When the (001) surface of BaRh4Sn6 in I-42m (4.8 Å film) is calculated with HSE12s, the calculated bandgap energy is 0.00 eV.
We ran optB88-vdW on MnWO4 in Cmcm (remark: not the ground state) and found that its maximum spin magnetic moment on a single atom is 4.521 μB. Experimentally, MnWO4 (P2/c) has an ordered moment of 4.6 μB (for Mn, at a low temperature, by neutron powder diffraction, on a polycrystal).
When VLiO2 in I41/amd is calculated with PBEsol+DMFT, the largest long-lived d-shell local moment in the paramagnetic state is 1.640 μB and the max. d-shell μ_inst is 2.069 μB.
When a neutral vanadium monovacancy (v_V) (site 1 of 5) in Al3MnV12 in Pmmm (32-atom supercell, elemental reference states) is calculated with DFT-r2SCAN, the defect formation enthalpy ΔHf is 3.22 eV.
When GaCoTi2 in P4/mmm is calculated with DFT-r2SCAN, the ΔEf is -0.36 eV/atom.
We ran DFT-PBEsol on Nb5Si3 in Fmmm and found that its DOS within ~0.4 eV of EF is 0.427 states/eV per atom.
When Ti6CN in P-31c is calculated with optPBE-vdW, the DOS within ~0.4 eV of EF is 0.984 states/eV per atom.
When Hf on the Y site (Hf_Y) (site 3 of 4) in Sn8CuY4 in Pmm2 (1 out of 8) is calculated with vdW-DF2 (remark: doubtful: it includes the strain energy of another functional's geometry), the ΔE_sub is 1.62 eV.